Computed values

1. germanium monotelluride in Ibam: MACE-MPA-0 (machine-learned potential) (remark: doubtful: it includes the strain energy of another functional's geometry) ΔH_f 0.01 eV per atom; vs expt.: GeTe (R3m): formation enthalpy -49.6 kJ/mol (at 298 K)
2. C11b Cr2Al in I4/mmm: PET-OMat-S (machine-learned potential) ΔH_f -0.13 eV per atom; vs expt.: formation enthalpy -32.7 kJ/mol (C11)